Simulation summary

| Compound | Symmetry | Case | Theory | Volume [Å³ per atom] | lab value |
|---|---|---|---|---|---|
| MnFePd3Ni3 | #115 | +0.5% uniaxial strain along [110] | SevenNet-0 (machine-learned potential) | 13.1 | - |
| pyrochlore Bi2Ru2O7 | - | - | PET-OMat-S+D3(BJ) (machine-learned potential) | 12.5 | - |
| Cr2Tl | I4/mmm | - | SevenNet-0 (machine-learned potential) | 16.2 | - |
| luzonite Ga3AlAs4 | #215 | at 2 GPa | PBEsol | 22.1 | - |
| CoAgAl2 | #123 | - | PET-OMat-S (machine-learned potential) | 14.1 | - |
| MgZnO2 | P4/mmm | +1% biaxial strain in the (001) plane | r2SCAN | 9.7 | - |
| La2GaAl2As | Imm2 | - | PBEsol | 23.0 | - |
| Lu4NiAl12 | #229 | - | PBE | 18.1 | - |
| Bi6TeSe5 | #156 | +2% biaxial strain in the (0001) plane | GFN1-xTB (tight binding) | 27.7 | - |
| Ge | - | - | GFN1-xTB (tight binding) | 24.4 | volume = 22.63 Å³/atom (298 K, diffraction) |
| Al8As7Sb | #6 | -1.2% uniaxial strain along [010] | PBEsol | 23.5 | - |
| bcc Au | - | - | RPBE | 18.5 | Au (Fm-3m): volume = 16.96 Å³/atom (diffraction) |
| CdZnTe2 | I-42d | - | MACE-MPA-0 (machine-learned potential) | 33.1 | - |
| ZrNi6Ge3Si3 | P-6m2 | - | PBE | 13.1 | - |
| CdCoF4 | #65 | spins ferromagnetic | PBEsol | 13.3 | - |
| CsYV2O6 | P4/mmm | - | PET-OMat-S (machine-learned potential) | 12.3 | - |
| La4TeS3O4 | #8 | -1% biaxial strain in the (100) plane | PET-MAD-S 1.6 (machine-learned potential) | 20.2 | - |
| Pt2Ni3Cu5 | #12 | +3% uniaxial strain along [100] | PET-OMat-S (machine-learned potential) | 12.4 | - |
| SnGeSi2O8 | #6 | +2% biaxial strain in the (001) plane | MACE-MPA-0 (machine-learned potential) | 9.7 | - |
| Al2Mo | #225 | - | PBEsol | 18.2 | - |
| SnSSe | #9 | +0.8% uniaxial strain along [010] | PBEsol | 29.1 | - |
| Ni3Sn-type La3Al | P63/mmc | - | PET-OMat-S (machine-learned potential) | 31.2 | - |
| AuCu3-type ScPd3 | - | - | PBEsol | 15.4 | volume = 15.79 Å³/atom (diffraction) |
| L21 VCo2Sn | - | - | PBE | 13.6 | volume = 13.37 Å³/atom (diffraction) |